DFT results

DFT-PBEsol run on cubic NbCs₂I₆ (Fm3̄m) finished: atomic volume = 40.6 Å³ per atom
DFT-r2SCAN run on Ti6SnPb (Amm2) finished: atomic volume = 18.1 Å³ per atom
DFT-r2SCAN run on FeZn2Ga6 (P-62m) finished: atomic volume = 15.5 Å³ per atom
MACE-MPA-0 (machine-learned potential) run on tetragonal Sn₂CdBeAs₄ (I4̄2m) finished: atomic volume = 25.7 Å³ per atom
DFT-PBEsol run on InPS3 (Immm) finished: atomic volume = 22.5 Å³ per atom
CHGNet 0.3.0 (machine-learned potential) run on orthorhombic NaO (Immm) finished: atomic volume = 13.4 Å³ per atom; vs experiment: NaO (P-62m): volume = 12.40 Å³/atom (diffraction)
DFT-HSE06 run on cubic Ga₄Ni₄Ru₃FeMn₄ (P4̄3m) (remark: doubtful) finished: atomic volume = 13.3 Å³ per atom
r2SCAN+D3(BJ) run on monoclinic SnGeSe₄ (C2/c) finished: atomic volume = 24.6 Å³ per atom
DFT-PBEsol run on tetragonal Pd₆LaTe₂ (I4mm) finished: atomic volume = 19.7 Å³ per atom
DFT-PBEsol run on Hf2NbC3 (P-3m1) finished: atomic volume = 11.8 Å³ per atom
DFT-PBEsol run on Sc7Ge2Te2 (Imm2) finished: atomic volume = 21.6 Å³ per atom
DFT-r2SCAN run on monoclinic Ni₂Co₃Fe₂ (C2/m) finished: atomic volume = 11.0 Å³ per atom
PET-OMat-S (machine-learned potential) run on Heusler GaCo₂Fe finished: atomic volume = 11.7 Å³ per atom; vs experiment: volume = 11.80 Å³/atom (diffraction)
PET-OMat-S (machine-learned potential) run on hexagonal FeV₃Hf₂ (P6₃/mmc) finished: atomic volume = 15.7 Å³ per atom
DFT-PBEsol run on WRu4Al3 (I4/mmm) finished: atomic volume = 13.5 Å³ per atom
SevenNet-l3i5 (machine-learned potential) run on hexagonal Sn₂GaY₆ (P6̄2m) finished: atomic volume = 28.4 Å³ per atom